| compound | space group | method | volume [Å³ per atom] | measured |
|---|---|---|---|---|
| Sr4PdH3O3 | No. 107 | r²SCAN+rVV10 | 14.8 | - |
| WO3 | P21/c | HSEsol | 13.7 | WO3 (P4/nmm): volume = 13.83 Å³/atom (diffraction) |
| ScNbN2 | No. 11 | r2SCAN | 10.9 | - |
| NbMoN | No. 129 | r2SCAN | 12.4 | - |
| Ba2SrC4N2 | P21/c | r2SCAN | 18.7 | - |
| Ni5GeO4(BO3)2 | No. 62 | r²SCAN+U | 9.3 | - |
| Sc2Si4O11 | No. 14 | r2SCAN | 11.4 | - |
| CaZnO2 | P3m1 | r2SCAN | 13.1 | - |
| Ba2Hg(BO3)2 | No. 41 | r²SCAN0 | 17.4 | - |
| Y3Cu3O8 | Cmc21 | r²SCAN+U | 13.5 | - |
| MgAs2Te4 | No. 166 | r²SCAN+rVV10 | 27.9 | - |
| La2W3O12 | No. 2 | r²SCAN0 | 18.5 | - |